Computed values

Ta2C, (10-10) film, about 8 Å thick, with W for the outermost Ta by PBEsol -> theoretical band gap 0.0 eV
(1 1 0)-oriented IrCoAl2 surface (Fm-3m), 4.1 Å film by RPBE -> theoretical band gap 0.0 eV
ReRu3 (P6_3/mmc) by PBE -> theoretical band gap 0.0 eV
Sb2Te3 (Pnma), free-standing 2D crystal, 3 layers by HSE06@PBE -> theoretical band gap 0.5 eV [observed: bulk Sb2Te3 (R-3m): band gap 0.3 eV (300 K)]
A-type Y2O3 by PBEsol -> theoretical band gap 4.1 eV [observed: Y2O3 (Ia-3): band gap 5.6 eV (approximate)]
(11-20)-oriented CuPt-ordered GaP0.5As0.5 surface, 8.0 Å film by HSE06@PBE -> theoretical band gap 1.8 eV [observed: bulk GaP0.5As0.5 (alloy, F-43m): band gap 2.05 eV]
(1 1 0)-oriented HP3-SiS2 surface, 17.1 Å film by LDA -> theoretical band gap 2.2 eV
(11-20)-oriented hexagonal MoP surface, 11.2 Å film by PBE -> theoretical band gap 0.0 eV [observed: bulk MoP (P-6m2): band gap 0 eV (a metal, no gap)]